First-principles data

Within GFN1-xTB (tight binding), Al2B6N5P3 in P3m1 is found to have an atomic volume of 9.7 Å3/atom.

Bi3SbTe6 in Cm was studied in r2SCAN+D3(BJ), where its atomic volume equals 34.8 Å3/atom.

YNi2Al in P4/mmm was studied in r²SCAN, where its atomic volume equals 15.2 Å3/atom.

Mg2CdZn3Se6 in P3m1 was studied in HSE06, where its atomic volume equals 20.1 Å3/atom.

Within r²SCAN, Si3GeN4O2 in P1 is found to have an atomic volume of 11.7 Å3/atom.

LaSCl in Pnma was studied in r²SCAN, where its atomic volume equals 24.1 Å3/atom. Experiment gives LaSCl (Pbcm) a volume of 28.01 Å³/atom (diffraction).

RuIn2 in P4/mmm was studied in MACE-MPA-0 (machine-learned potential), where its atomic volume equals 21.6 Å3/atom.

Within PET-OMat-S+D3(BJ) (machine-learned potential), InGa2AlAs4 in I-4 is found to have an atomic volume of 24.2 Å3/atom.

Within mBEEF, AgInSe2O8 in C2/m is found to have an atomic volume of 15.6 Å3/atom.

LaPt2ZnSi2 in P-3m1 was studied in PBEsol, where its atomic volume equals 17.7 Å3/atom.

NaBO2 in I-42d was studied in r²SCAN, where its atomic volume equals 8.4 Å3/atom. In experiments on NaBO2 (R-3c), the volume is 11.08 Å³/atom (diffraction).

Ba3SiSe3SO in Cm was studied in r²SCAN, where its atomic volume equals 30.1 Å3/atom.

Within PBEsol, La3YSe4 in Pm-3m is found to have an atomic volume of 26.3 Å3/atom.

BaCd2Sb2 in Fmmm was studied in optB88-vdW, where its atomic volume equals 31.4 Å3/atom.

Within PET-OMAD-S+D3(BJ) (machine-learned potential), GaBr2I in C2/m (under 4 GPa pressure) is found to have an atomic volume of 28.0 Å3/atom.

Within HSE06, TiTe3 in P4/mmm is found to have an atomic volume of 28.6 Å3/atom.

KCuI2 in I-42d was studied in HSE12+SOC, where its atomic volume equals 37.4 Å3/atom.

TlInSeCl6 in I-4 was studied in MACE-MPA-0 (machine-learned potential), where its atomic volume equals 29.8 Å3/atom.

Within r²SCAN, Ru3Ti2Al in P-3m1 is found to have an atomic volume of 14.0 Å3/atom.

Ag2Zn2AlGaTe6 in P1 was studied in BEEF-vdW, where its atomic volume equals 31.7 Å3/atom.

Y2NiP in Amm2 was studied in LDA, where its atomic volume equals 19.1 Å3/atom.

Within r2SCAN+D3(BJ), Cs2NaAlBr5F in I4mm is found to have an atomic volume of 29.2 Å3/atom.

SrSc2O4 in Ama2 (-0.5% biaxial strain in the (010) plane) was studied in r2SCAN+SOC, where its atomic volume equals 16.9 Å3/atom.

Within PBEsol, HfIr in P4/mmm is found to have an atomic volume of 17.0 Å3/atom.